According to DFT-PBE, HgTe (space group F-43m) (P = 3 GPa) (remark: without LO-TO splitting) has a maximum zone-center phonon frequency (no LO-TO splitting) of 116 cm⁻¹. As measured, HgTe (zinc blende, F-43m) has a highest zone-centre phonon of 116 cm⁻¹ (film, 1.5 K, resonant Raman scattering).
At the DFT-r2SCAN level, zincblende InSb (ε_biax = -1.5% in the (001) plane) (remark: without LO-TO splitting) shows a maximum zone-center phonon frequency (no LO-TO splitting) of 179 cm⁻¹. When unstrained InSb (zinc blende, F-43m) is measured, the highest zone-centre phonon is 180 cm⁻¹ (Raman spectroscopy).
At the PET-OMAD-S (machine-learned potential) level, CdHgSSe (space group P3m1) (remark: without LO-TO splitting) shows a maximum zone-center phonon frequency (no LO-TO splitting) of 272 cm⁻¹.
At the MACE-MPA-0 (machine-learned potential) level, AuCu2SbO4 (space group P2/m) (remark: without LO-TO splitting) shows a maximum zone-center phonon frequency (no LO-TO splitting) of 393 cm⁻¹.
At the MACE-MPA-0 (machine-learned potential) level, TiNbO4 (space group Pmn2_1) (remark: without LO-TO splitting) shows a maximum zone-center phonon frequency (no LO-TO splitting) of 585 cm⁻¹.
At the GFN1-xTB (tight binding) level, Ga4As3Sb (space group Amm2) (remark: without LO-TO splitting) shows a maximum zone-center phonon frequency (no LO-TO splitting) of 224 cm⁻¹.
At the DFT-PBEsol level, ZnGeSi2O7 (space group C2) (keeping the ZnSnSi2O7 lattice) (remark: without LO-TO splitting) shows a maximum zone-center phonon frequency (no LO-TO splitting) of 1026 cm⁻¹.
At the DFT-PBEsol level, famatinite Ga3AlAs4 (+1% uniaxial strain parallel to [100]) (remark: without LO-TO splitting) shows a maximum zone-center phonon frequency (no LO-TO splitting) of 353 cm⁻¹.
At the MACE-MPA-0 (machine-learned potential) level, CoPt3Ge4 (space group Pm) (remark: without LO-TO splitting) shows a maximum zone-center phonon frequency (no LO-TO splitting) of 248 cm⁻¹.
According to MACE-MPA-0 (machine-learned potential), Pb2RuSnO6 (space group C2/m) (remark: without LO-TO splitting) has a maximum zone-center phonon frequency (no LO-TO splitting) of 602 cm⁻¹.
According to MEAM (force field), hexagonal close-packed Pd (sheared by +4.5% between the [1-100] and [0001] axes) (remark: without LO-TO splitting) has a maximum zone-center phonon frequency (no LO-TO splitting) of 195 cm⁻¹.
At the DFT-PBEsol level, PrN (space group Fm-3m) (-0.5% biaxial strain in the (001) plane) (remark: without LO-TO splitting) shows a maximum zone-center phonon frequency (no LO-TO splitting) of 275 cm⁻¹.